{"compound": "PdTiSi2", "space_group": "Pmn2_1, #31", "method": "PBEsol", "V/N [Å³ per atom]": 15.1}
{"compound": "rock-salt GaAs", "space_group": "Fm-3m", "method": "PET-OMat-S (machine-learned potential)", "V/N [Å³ per atom]": 19.6, "experiment": "GaAs (F-43m): volume = 22.59 Å³/atom (diffraction)"}
{"compound": "ScGa2AlN4", "space_group": "Pm", "method": "PET-MAD-S 1.6 (machine-learned potential)", "V/N [Å³ per atom]": 11.9}
{"compound": "Cd3BiNAs2", "space_group": "P-6m2, #187", "method": "PBE", "V/N [Å³ per atom]": 27.5}
{"compound": "ZrTi3V2N6", "space_group": "Pmm2, #25", "method": "MACE-MPA-0 (machine-learned potential)", "V/N [Å³ per atom]": 9.8}
{"compound": "Ta2O5 (tantalum pentoxide)", "space_group": "Pbam, #55", "method": "PBEsol", "V/N [Å³ per atom]": 17.4, "experiment": "Ta2O5 (Pmmm): volume = 12.73 Å³/atom (diffraction)"}
{"compound": "Hf2TiCN2", "space_group": "Imm2", "system": "+0.75% biaxial strain in the (001) plane", "method": "PBEsol", "V/N [Å³ per atom]": 11.2}
{"compound": "CaPb2PSb", "space_group": "P3m1", "method": "PET-MAD-S 1.6 (machine-learned potential)", "V/N [Å³ per atom]": 31.1}